Simulation summary

Crystal	Space group	Case	Functional	Remark	Result	experiment
BaSi2	P6/mmm	neutral S interstitial, 36-atom cell	MS1	-	density of states N(E) averaged over approximately EF ± 0.4 eV 0.484 states/eV per atom	-
CsNa2F3	Immm	(010) surface, 6.9 Å film	SOGGA	-	CBM depth below vacuum 1.10 eV	-
monoclinic TiHf3Se8	P2/m	-	r2SCAN-L	doubtful: it includes the strain energy of another functional's geometry	formation energy per atom -1.41 eV/atom	-
PdNi3B2	Fmm2	-	DFT-r2SCAN	-	density of states N(E) averaged over approximately EF ± 0.4 eV 0.563 states/eV per atom	-
trigonal CsTlTe	P3m1	(11-20) slab, film 14.9 angstroms in thickness	HISS+SOC	-	calculated band-gap energy 1.41 eV	-
monoclinic strontium metavanadate	C2/m	(010) slab, film 5.4 angstroms in thickness	DFT-HSE06	-	calculated band-gap energy 3.73 eV	-
orthorhombic Zr5Ti3N8	Cmm2	neutral Ti vacancy defect (site 1 of 2), 32-atom simulation cell	r2SCAN+D3(BJ)-ATM	-	density of states N(E) averaged over approximately EF ± 0.4 eV 0.326 states/eV per atom	-
monoclinic BaSrPt2Al3	Cm	-	DFT-r2SCAN	-	incompressibility 71 GPa	-
monoclinic Ga4Se3Te3	Cm	(010) slab, film 4.0 angstroms in thickness	DFT-PBEsol	-	ionization energy 5.44 eV	-
orthorhombic V3WIr4	Imm2	-	RPA@r2SCAN	-	mixing enthalpy with respect to Cmmm VIr and Cmmm WIr -2.865 meV/atom	-
tetragonal Hf2TaNi	P4/mmm	(110) slab, film 13.2 angstroms in thickness	r2SCAN+rVV10	-	density of states N(E) averaged over approximately EF ± 0.2 eV 0.882 states/eV per atom	-
PtPdSi2	P21/m	-	DFT (LDA)	-	density of states N(E) averaged over approximately EF ± 0.2 eV 0.245 states/eV per atom	-
orthorhombic In3GeO6	Cmc2_1	-	rMS-RPBEl	-	density of states N(E) averaged over approximately EF ± 0.4 eV 0.108 states/eV per atom	-
tetragonal KNaMg2P2	P4mm	neutral P vacancy defect (site 1 of 2), supercell size: 24 atoms, reference: pure elements	DFT-PBEsol	-	formation energy 3.24 eV	-
Ca3RhIn3Ge2	-	slab model of the (10-10) surface, ca. 13 Å thick, in the ordered crystal's own setting, outermost Ca sites occupied by Y	DFT-HSE06	-	calculated band-gap energy 0.00 eV	-
tetragonal Y2PtNi3Si4	P-4m2	Bi dopant on a Si site (site 1 of 3), 1/16 substitution	r2SCAN+rVV10	-	density of states N(E) averaged over approximately EF ± 0.4 eV 0.450 states/eV per atom	-
monoclinic CsCrTe2	C2/m	-	WC	-	max. atomic spin moment ms 2.950 μB	-
orthorhombic Co2HfSiGe	Cmcm	-	optB88-vdW	-	density of states N(E) averaged over approximately EF ± 0.4 eV 0.623 states/eV per atom	-
In2Al2N3P	P3m1	neutral Al vacancy (site 1 of 2), 32-atom cell	r2SCAN+SOC	-	density of states N(E) averaged over approximately EF ± 0.4 eV 0.194 states/eV per atom	-
trigonal Hf2Sn2S3Se5	P3m1	neutral Hf vacancy defect (next to 6 Se), 36-atom simulation cell	rVV10	doubtful: the cell isn't fully relaxed	calculated energy separation between the highest filled and lowest empty states 0.000 eV	-
monoclinic In4GaAs4Sb	Cm	(010) slab, film 4.3 angstroms in thickness	DFT (LDA)	-	ionization energy 5.18 eV	-
tetragonal CoNi2Al2	I4/mmm	-	DFT-HSE06	-	calculated band-gap energy 0.00 eV	-
monoclinic ZrTeS4	C2/m	2D sheet, 1L	MS-B86bl	doubtful	mh* (harmonic average over directions) 0.322 m_e	-
monoclinic PdFe4Pt2	Cm	-	SCAN+rVV10	doubtful: it includes the strain energy of another functional's geometry	mixing enthalpy with respect to C2/m PdPt6 and C2/m PdFe6 -235.9 meV/atom	-
delafossite copper gallium oxide	R-3m	Na dopant on a Ga site, with 25% sodium	DFT-HSE06	-	calculated largest energy gap near the Fermi level 1.115 eV; calculated energy separation between the highest filled and lowest empty states 0.000 eV; net spin magnetization integrated over the cell 2 μB; max. atomic spin moment ms 0.470 μB	undoped CuGaO2 (R-3m): band gap 2.55 eV (powder, optical absorption)
trigonal Co2AlSi2	P-3m1	Zn dopant on a Co site, 1/12 substitution	DFT-HSE06	-	density of states N(E) averaged over approximately EF ± 0.4 eV 0.158 states/eV per atom	-
monoclinic Sc6PTe3Se2	C2/m	neutral Te vacancy defect (site 1 of 2), supercell size: 36 atoms, reference: pure elements	r2SCAN+SOC	doubtful: it includes the strain energy of another functional's geometry	formation energy 3.68 eV	-
YZrN2	R-3m	Hf substituting for Zr, 1 in 7	r2SCAN+SOC	doubtful: it includes the strain energy of another functional's geometry	substitutional energy 0.00 eV	-
tetragonal Ag3Al5	P4mm	neutral Al vacancy defect (site 1 of 5), 32-atom simulation cell	DFT-HSE06	-	density of states N(E) averaged over approximately EF ± 0.4 eV 0.249 states/eV per atom	-
tetragonal Fe3Ni4Ga	I4/mmm	(100) slab, film 3.5 angstroms in thickness	DFT-PBEsol	-	surface energy σ 2.43 J/m^2	-
In2Ga4Te5Se	-	I substituting for Te (site 3 of 5) in a sheet, 1 in 15	DFT-r2SCAN	-	unit cell dimension a 4.190 Å; lattice parameter b 24.21 Å; vertical height h between the lowest and highest atoms 5.418 Å; mean dopant-site bond length (CN = 3) 3.042 Å; ΔA_atom/A_atom 1.596 %	-
K2BaCuN6O12	Fmmm	neutral K vacancy, 44-atom cell	PBEsol+DMFT	-	largest long-lived d-shell local moment in the paramagnetic state 0.164 μB; largest instantaneous d-shell moment m_inst 0.520 μB	-